First-principles data

PET-MAD-S 1.6+D3(BJ) (machine-learned potential) gives a 2D slab of 2H-PbI2 (P-3m1, #164) (layer count 1) a formation enthalpy of -0.93 eV atom⁻¹.
DFT (PBEsol) gives VTaO4 (Cmmm, #65) a DOS within ~0.4 eV of E_F of 0.499 states/eV per atom, a spin polarization near E_F of 91.29 % and a largest local spin magnetic moment μ_spin of 1.735 μ_B.
DFT-LDA predicts that the Te_Br defect in ordered Cs0.25K0.75Br (Im-3m, #229) (on 1 of 16 sublattice sites) has a M_tot per cell of 1 μ_B and a largest local spin magnetic moment μ_spin of 0.763 μ_B.
DFT (PBE) gives InAlO3 (R3c) a length of lattice vector a of 5.199 Å, a lattice parameter c of 13.52 Å, a crystal density of 5.977 g cm⁻³, a mean nearest-neighbour (NN) spacing of 1.951 Å and a shortest nearest-neighbor distance of 1.906 Å.
r2SCAN meta-GGA predicts that SrCaMg2O8 (P-1, #2) has a calculated energy band gap of 3.54 eV.
DFT (PBEsol) predicts that the Ag_Pt defect in PdPtTe2 (P21/m, #11) (25% Ag doping) has a length of lattice vector a of 6.844 Å, a b lattice parameter of 4.004 Å, a lattice parameter c of 6.941 Å, an average distance from the dopant site to its 6 nearest neighbors of 2.722 Å and a relative variation of the volume per atom of 0.615 %.
optB88-vdW gives a 2D slab of tetragonal FeTe (P4/nmm, #129) (layer count 4) a workfunction of 4.38 eV. Experimentally, FeTe (P4/nmm) has a work function of 4.43 eV (film, 10 layers, (001) face, UPS).
PET-OMat-S (machine-learned potential) gives Zr4C3N (Pm-3m, #221) a formation enthalpy of -1.19 eV atom⁻¹.